Computed values

HSE predicts that orthorhombic ordered Ge₀.₅Sn₀.₅O (Imma, No. 74) has a calculated E_g (direct) of 2.890 eV. HSE06@PBE predicts that rhombohedral KAsF6 (R-3) has a calculated E_g (direct) of 7.259 eV. revPBE+D3(BJ) gives CuPt-ordered GaAlAs2 (R3m) a calculated E_g (direct) of 0.754 eV. r²SCAN gives an atomically thin sheet of Bi₂Sb₂SeS₃Te₂ a calculated E_g (direct) of 1.470 eV. GGA-PBEsol predicts that Mo4SSe7 (P3m1) (+1.6% biaxial strain in the (0001) plane) has a calculated E_g (direct) of 0.843 eV. HSE predicts that tetragonal Sr₂ZrTiO₆ (I4/m, No. 87) has a calculated E_g (direct) of 4.166 eV. B3LYP predicts that tetragonal ordered Hf₀.₅Zr₀.₅O₂ (P4̄m2, No. 115) (P = 3 GPa) has a calculated E_g (direct) of 6.385 eV. r2SCAN0 gives Pb4SeSTe2 (P4/mmm) (+4.5% shear strain between [001] and [110]) a calculated E_g (direct) of 0.883 eV. HSE06@PBE gives tetragonal AlNO₄ (I4̄, No. 82) a calculated E_g (direct) of 8.678 eV. HSEsol predicts that trigonal ordered Sc₀.₅In₀.₅N (P3m1, No. 156) (-1% (0001) biaxial strain) has a calculated E_g (direct) of 2.451 eV. In experiments on InAs (wurtzite, P63mc), the band gap is 0.44 eV (nanostructure, 300 K, polarized photocurrent spectroscopy). HSE gives wurtzite indium monoarsenide (+0.5% (0001) biaxial strain) a calculated E_g (direct) of 0.494 eV. HSE06@PBE gives rhombohedral perovskite BiAlO₃ (P = 2.5 GPa) a calculated E_g (direct) of 4.018 eV.